{"formula": "Ac2InTe", "sg": "R-3m", "xc": "r2SCAN+rVV10", "enthalpy of formation [eV/atom]": -1.11}
{"formula": "Pb31CaSe32", "sg": "Pm-3m, #221", "xc": "r2SCAN+rVV10", "enthalpy of formation [eV/atom]": -0.72}
{"formula": "spinel Rh2CoO4", "xc": "HSE06", "enthalpy of formation [eV/atom]": -1.15}
{"formula": "InRh3Mg3", "sg": "R-3m, #166", "xc": "r2SCAN", "enthalpy of formation [eV/atom]": -0.52}
{"formula": "GaInMgS4", "sg": "I-4, #82", "xc": "r2SCAN", "enthalpy of formation [eV/atom]": -1.04}
{"formula": "Ga2CuAsSe2", "sg": "Cm, #8", "xc": "HSE06+D3", "enthalpy of formation [eV/atom]": -0.51}
{"formula": "TcIr8", "sg": "I4/mmm", "xc": "r2SCAN+rVV10", "enthalpy of formation [eV/atom]": -0.10}
{"formula": "Pd2Cu5Al", "sg": "P4/mmm", "xc": "r2SCAN", "enthalpy of formation [eV/atom]": -0.28}
{"formula": "Zn12Cu5La2", "sg": "R-3m, #166", "xc": "r2SCAN+rVV10", "enthalpy of formation [eV/atom]": -0.26}
{"formula": "Hg2MgTe3", "sg": "Cc, #9", "xc": "r2SCAN+rVV10", "enthalpy of formation [eV/atom]": -0.44}
{"formula": "Ga3Sc9O2", "sg": "P-3m1, #164", "xc": "r2SCAN", "enthalpy of formation [eV/atom]": -1.26}
{"formula": "Magnéli phase V5O9", "xc": "HSE06", "enthalpy of formation [eV/atom]": -2.65, "experiment": "formation enthalpy = -3393 kJ/mol (powder, 298.15 K, combustion calorimetry)"}
{"formula": "InGe7F32", "sg": "I-43m, #217", "xc": "optB86b-vdW", "enthalpy of formation [eV/atom]": -2.31}
{"formula": "C15 Ir2Sr", "xc": "r2SCAN", "enthalpy of formation [eV/atom]": -0.33}
{"formula": "NbZr3C4", "sg": "R-3m, #166", "xc": "r2SCAN", "enthalpy of formation [eV/atom]": -0.92}
{"formula": "β-ZrSb2", "xc": "r2SCAN", "enthalpy of formation [eV/atom]": -0.63}
{"formula": "Ir31Ge", "sg": "Pm-3m", "case": "no spin", "xc": "r2SCAN", "enthalpy of formation [eV/atom]": 0.02}
{"formula": "Ca2AgSbO6", "sg": "P21/c", "xc": "r2SCAN+rVV10", "enthalpy of formation [eV/atom]": -2.02}
{"formula": "RaV2O6", "sg": "Pnma", "xc": "r2SCAN", "enthalpy of formation [eV/atom]": -2.77}
{"formula": "Ir17FeMg36", "sg": "P4/mmm, #123", "xc": "r2SCAN", "enthalpy of formation [eV/atom]": -0.32}
{"formula": "LiMgPO4", "sg": "Pnma", "xc": "r2SCAN", "enthalpy of formation [eV/atom]": -2.78}
{"formula": "CoTi4Se8", "sg": "C2/m", "xc": "r2SCAN", "enthalpy of formation [eV/atom]": -1.20}
{"formula": "Cu3Li", "sg": "I4/mmm, #139", "xc": "PBEsol", "enthalpy of formation [eV/atom]": -0.01}
{"formula": "GaIrLi", "sg": "P63/mmc, #194", "xc": "r2SCAN", "enthalpy of formation [eV/atom]": -0.45}